Calculated properties

| formula | space group | system | method | remark | result | measured |
|---|---|---|---|---|---|---|
| Gd2La6O11 | P63mc | - | hybrid DFT (HSE06) | - | theoretical band-gap energy 1.20 eV | - |
| HfGdLiO4 | P4122 | - | DFT (r2SCAN) | - | net spin moment 0.00 Bohr magnetons per atom | - |
| NbO2F | R3 | - | DFT (r2SCAN) | - | theoretical band-gap energy 4.01 eV | NbO2F (alloy, Pm-3m): band gap 3.2 eV |
| La3GaO6 | Cmc21 | no spin | DFT (r2SCAN) | - | theoretical band-gap energy 4.45 eV | - |
| Li3BP2O8 | P-1 | - | an optimally tuned hybrid (PBE-based) | - | theoretical band gap indirectness (E_dir − Eg) from the optimally tuned hybrid 0.00 eV; short-range HFX fraction αSR (tuned) 38.0 %; spread of the Wannier function used for tuning 0.82 Å² | - |
| Al2YLaO6 | R32 | - | DFT (r2SCAN) | - | net spin moment 0.00 Bohr magnetons per atom | - |
| Ni2NdSbO6 | P63/m | - | r2SCAN+U+rVV10 | 4f moments left out | largest atom-resolved magnetic moment 1.68 μ_B; spontaneous magnetization 0.00 T; energy advantage of parallel spin alignment over the best alternative arrangement -9 meV per magnetic atom | - |
| Sr2MgO6S | Cmme | - | DFT (r2SCAN) | - | theoretical band-gap energy 4.16 eV | - |
| UFe6O12 | R-3 | (0001) face | DFT (r2SCAN) | - | specific surface energy 0.61 J/m2 | - |
| In4Zn3Te9 | C2 | - | r2SCAN+rVV10 | - | heat of formation -0.47 eV/atom | - |
| NbPO5 | C2/c | (10-2) face | DFT (r2SCAN) | - | specific surface energy 0.55 J/m2 | - |
| InLiGe2 | P63/mmc | - | DFT (r2SCAN) | - | volume 22.2 Å³/atom | - |
| HfScYO5 | Cc | - | DFT (r2SCAN) | - | theoretical direct band gap 3.24 eV | - |
| BaY2Te4 | Pnma | - | DFT (r2SCAN) | - | theoretical band-gap energy 1.17 eV | - |
| CrTa2O6 | P21/c | - | r2SCAN+U | - | largest atom-resolved magnetic moment 3.07 μ_B; spontaneous magnetization 0.00 T; energy advantage of parallel spin alignment over the best alternative arrangement -3 meV per magnetic atom | - |
| PtCs2 | P63/mmc | non-spin-polarized | DFT (r2SCAN) | - | volume 38.0 Å³/atom | - |
| FeSrAsO | Imm2 | - | PET-OMat, harmonic, on a structure that the potential relaxed and DFT didn't | - | MLIP-predicted lowest ω_opt(Γ) (< 0 if imaginary) 30 cm^-1; highest zone-centre mode wavenumber from an ML force field neglecting LO/TO splitting 608 cm^-1; MLIP-predicted frequency of the softest cell-doubling mode (negative for an unstable mode) 15 cm^-1; most negative phonon frequency (MLIP, 0 if no imaginary modes) 0 cm^-1; upper limit of the phonon spectrum predicted by an ML potential 622 cm^-1; average phonon frequency from a machine-learning interatomic potential 211 cm^-1 | - |
| Hf2GaO4 | P21/m | - | DFT (r2SCAN) | - | density 9.09 g/cc; cohesive energy of the solid 7.04 eV/atom; density of states at the Fermi level 0.045 per eV per atom | - |
| PtWSe4 | P3m1 | - | r2SCAN+rVV10 | - | heat of formation -0.44 eV/atom | - |
| Na3MoN3 | Pc | (010) surface | DFT (r2SCAN) | - | ionization energy 2.90 eV | - |
| NaCe2Cl6 | P42/m | - | r2SCAN+U | not an altermagnet, but too close in energy to one to be ranked | spin polarisation of the current along its most favourable direction 0.00 %; largest altermagnetic splitting between spin-up and spin-down bands 0.00 eV; avg. altermagnetic splitting ΔE_avg 0.000 eV | - |
| Ti2Ge2O5 | Pmma | - | r2SCAN+U | - | heat of formation -2.44 eV/atom | - |
| Li3In2Se4F | R-3m | - | DFT (r2SCAN) | - | volume 21.7 Å³/atom | - |
| MoSnAu2S6 | P1 | - | r2SCAN+rVV10 | - | heat of formation -0.43 eV/atom | - |
| Ti3C2 | P-3m1 | - | DFT (r2SCAN) | - | net spin moment 0.00 Bohr magnetons per atom | - |
| VPdAu | Imm2 | (013) surface | DFT (r2SCAN) | - | specific surface energy 1.60 J/m2 | - |
| Bi2SiS5 | P-1 | - | HSE06+D3 | - | theoretical band-gap energy 2.25 eV | - |
| YTi3Mo2Fe12 | P-62m | (10-10) surface | DFT (r2SCAN) | - | specific surface energy 2.21 J/m2 | - |
| Ga2BaLi2Ge2 | R-3m | - | DFT (r2SCAN) | - | volume 20.5 Å³/atom | - |
| hexagonal InMnO3 | P63cm | - | r2SCAN+U | - | bulk modulus 185 GPa | - |
| Cu4TiAs2P2 | P-3m1 | - | r2SCAN+rVV10 | - | density 6.04 g/cc; cohesive energy of the solid 4.18 eV/atom; density of states at the Fermi level 0.279 per eV per atom | - |
| Ru2AlNa3Si2O12 | I41/acd | - | hybrid DFT (HSE06) | - | theoretical band-gap energy 2.28 eV | - |